DFT results

BaSeS2 (P-42_1m, tetragonal)
functional: r2SCAN+rVV10
barium electric field gradient (Vzz): -1.50 ×10²¹ V/m²
Ba-site field-gradient asymmetry parameter: 0.00
magnitude of CQ(Ba): 8.54 MHz
position of the highest-frequency peak in the barium NQR spectrum: 4.27 MHz
selenium electric field gradient (Vzz): -58.7 ×10²¹ V/m²
Se-site field-gradient asymmetry parameter: 0.41

Sc2MgPd4Zn (R-3m)
functional: DFT (r2SCAN)
λ at the reflectance dip: 390 nm
reflectance R(λ_dip): 35 %

strontium copper ruthenium oxide (Sr2CuRuO6) (C2/m, monoclinic)
functional: hybrid DFT (HSE06)
calculated smallest valence-to-conduction band separation at the same k-point: 1.42 eV

AmS2O9 (P-1, triclinic)
functional: DFT (r2SCAN)
n(Am 6d) per atom summed over filled states: 1.5
band center ε_6d − E_VBM of occupied Am states: -4.15 eV
n(Am 5f) per atom summed over filled states: 5.9
band center ε_5f − E_VBM of occupied Am states: -1.67 eV
n(S 3p) per atom summed over filled states: 1.3
band center ε_3p − E_VBM of occupied S states: -6.35 eV

lanthanum nickel ruthenium antimonide (La2Ni3RuSb4) (P-4m2, tetragonal)
functional: DFT (r2SCAN)
lanthanum electric field gradient (Vzz): -1.62 ×10²¹ V/m²
La-site field-gradient asymmetry parameter: 0.68
magnitude of CQ(La): 8.06 MHz
position of the highest-frequency peak in the lanthanum NQR spectrum: 1.64 MHz
ruthenium electric field gradient (Vzz): -6.55 ×10²¹ V/m²
Ru-site field-gradient asymmetry parameter: 0.00

intermetallic Ca8PdPt5 (I-4, tetragonal)
functional: DFT (r2SCAN)
density of states at the Fermi level: 0.33 per eV per atom

barium europium fluoride (BaEuF5) (C2/c, monoclinic)
functional: hybrid DFT (HSE06)
calculated VBM–CBM gap: 5.31 eV

CaLaFeO4 (C2221)
functional: r2SCAN+U
shortest Fe–O distance: 1.94 Å
shortest Ca–O distance: 2.29 Å
shortest La–O distance: 2.33 Å

AgGa3As2Se2 (P-4m2)
functional: r2SCAN shifted to the HSE06 gap
ordinary-ray index of refraction at a wavelength of 589 nm: 3.15
index of refraction for c-polarized light (589 nm): 3.41

orthorhombic MnP (Pnma)
functional: DFT (r2SCAN)
logarithmic volume derivative of the magnetic moment: 2.06
bulk modulus: 106 GPa
lab value: bulk modulus = 116 GPa (MnP-type orthorhombic, high-pressure diffraction)

Ta2MnCo9 (P4/mmm)
functional: DFT (r2SCAN)
n(Ta 5d) per atom summed over filled states: 4.1
band center ε_5d − EF of occupied Ta states: -3.42 eV
n(Mn 3d) per atom summed over filled states: 5.8
band center ε_3d − EF of occupied Mn states: -2.26 eV
n(Co 3d) per atom summed over filled states: 7.8
band center ε_3d − EF of occupied Co states: -2.33 eV

La2O2(CN2) (lanthanum oxycyanamide) (P6_3/mmc, hexagonal)
functional: DFT (r2SCAN)
in-plane (ab) electron effective mass: 1.5 m_e
effective mass of electrons along the crystallographic c axis: 6.5 m_e